Simulation summary

Task: estimate the PET-OMAD-S (machine-learned potential) result for SrPtAs2 [P2/m] (remark: without LO-TO splitting).
Answer: maximum zone-center phonon frequency (no LO-TO splitting) 233 1/cm

Task: estimate the PET-OMat-S (machine-learned potential) result for MgCdHg3S5 [R3m] (remark: without LO-TO splitting).
Answer: maximum zone-center phonon frequency (no LO-TO splitting) 338 1/cm

Q: What does HSE03 give for V3Se [Pm-3n] (remark: without LO-TO splitting)?
A: The maximum zone-center phonon frequency (no LO-TO splitting) is 296 1/cm.

Q: What does HSE06 give for L12 TiAl3 (uniaxial strain ∥ [110]: +1%) (remark: without LO-TO splitting)?
A: The maximum zone-center phonon frequency (no LO-TO splitting) is 353 1/cm.

Q: What does PET-OMat-S (machine-learned potential) give for VTl2F4 [I4/mmm] (+2.4% (001) biaxial strain, out-of-plane dimension fixed) (remark: without LO-TO splitting)?
A: The maximum zone-center phonon frequency (no LO-TO splitting) is 364 1/cm.

Q: What does r2SCAN give for ZrGa2-type TiAl2 (remark: without LO-TO splitting)?
A: The maximum zone-center phonon frequency (no LO-TO splitting) is 362 1/cm.

Task: estimate the PBEsol result for Ca2Cd2AsS2Cl [Imm2] (remark: without LO-TO splitting).
Answer: maximum zone-center phonon frequency (no LO-TO splitting) 366 1/cm

Q: What does PBEsol give for MoTaO4 [P-421m] (remark: without LO-TO splitting)?
A: The maximum zone-center phonon frequency (no LO-TO splitting) is 722 1/cm.

Task: estimate the rVV10 result for orthorhombic CuGeO3 [Pmma] (-1% uniaxial strain along [010]) (remark: not the ground state; without LO-TO splitting).
Answer: maximum zone-center phonon frequency (no LO-TO splitting) 785 1/cm
In the lab, unstrained CuGeO3 (orthorhombic, Pmma) shows a highest zone-centre phonon of 880 cm⁻¹ (powder, 300 K, FT-Raman spectroscopy).

Q: What does r2SCAN give for CsInBr3 [Imm2] (ε_biax = -4.5% in the (001) plane) (remark: without LO-TO splitting)?
A: The maximum zone-center phonon frequency (no LO-TO splitting) is 237 1/cm.

Q: What does r2SCAN give for Ca3Fe2PbO9 [P-3m1] (remark: without LO-TO splitting)?
A: The maximum zone-center phonon frequency (no LO-TO splitting) is 685 1/cm.

Task: estimate the PBEsol result for Mo2CuRh [Pmm2] (remark: without LO-TO splitting).
Answer: maximum zone-center phonon frequency (no LO-TO splitting) 247 1/cm